Computed values

DFT (PBE) gives the neutral Ti vacancy in TiZrN2 (space group #123) (32-atom cell) an average nearest-neighbor outward relaxation at the defect site of 0.124 angstrom and a maximum host-atom displacement of 0.124 angstrom.

DFT (PBEsol) predicts that a neutral Si vacancy in fluorite-type CoSi2 (space group Fm-3m) (24-atom cell) has a density of electronic states g(E) within roughly 0.4 eV on either side of the Fermi level of 0.457 states/eV per atom.

PET-MAD-S 1.6 (machine-learned potential) predicts that the neutral Al vacancy in AlIrCu (space group #47) (24-atom cell, from the pure elements) has a formation energy of 3.48 eV.

PBE+D3(BJ) gives In3GaTeSe3 (space group P3m1) a Voigt–Reuss–Hill shear modulus of 15.62 GPa, a Young's modulus E in the Hill approximation of 39.36 GPa, a C11 of 65.42 GPa and a C12 of 21.42 GPa.

DFT (PBEsol) gives hexagonal Laves phase FeBe2 a net magnetic moment μ of 0.58 Bohr magnetons per atom. As measured, FeBe2 (P63/mmc) has a net moment of 0.647 μB/atom (at 5 K, by magnetisation measurements).

MACE-MPA-0+D3(BJ) (machine-learned potential) predicts that the neutral Ga vacancy (site 1 of 2) in Al2Ga2BP5 (space group #8) (30-atom cell, from the pure elements) has a formation energy of 2.75 eV.

DFT (PBE) gives potassium tetraselenoantimonate (space group #161) an electron band mass of 0.69 m_0.

MACE-MPA-0 (machine-learned potential) predicts that a (11-20)-oriented surface of In2PSb (space group #160) (8.8 Å film) has a γ_surf of 0.37 J/m2.

r2SCAN meta-GGA gives platinum a density of electronic states g(E) within roughly 0.4 eV on either side of the Fermi level of 1.482 states/eV per atom.

DFT (PBE) gives a (100)-oriented surface of Al4CuIr (space group #97) (6.1 Å film) a γ_surf of 1.48 J/m2.

DFT (PBEsol) gives a (0001)-oriented surface of bismuth-I (11.6 Å film) a γ_surf of 0.28 J/m2. In experiments on Bi (phase not stated), the mean surface energy is 0.5 J/m² (513 K).

DFT (PBE) predicts that O3-NaScO2 (space group R-3m) has a calculated widest DOS gap near the Fermi level E_F of 4.044 eV and a calculated HOMO-LUMO energy gap ΔE_HL of 4.044 eV.

DFT (PBEsol) predicts that a (0001) thin film of silver (about 12 Å thick, with Cu for the outermost Ag) has a mean nearest-neighbour (NN) spacing of 2.682 angstrom, a z_max − z_min of the atomic positions of 8.781 angstrom and a separation between a replacement atom and the closest atom in the rest of the thin film of 2.636 angstrom.

r2SCAN+D3(BJ) gives a (0001)-oriented surface of lonsdaleite-type tin (3.9 Å film, hydrogen-capped) an E_vac − E_VBM of 5.13 eV.

DFT (PBEsol) predicts that HgCdSe2 (space group #115) (remark: doubtful: it includes the strain energy of another functional's geometry) has an enthalpy of mixing ΔH_mix from the F-43m end members HgSe and CdSe of 4.422 meV atom⁻¹.

DFT (PBEsol) gives a neutral H interstitial in iron (space group #225) (27-atom cell, from the pure elements) a formation energy of -0.10 eV.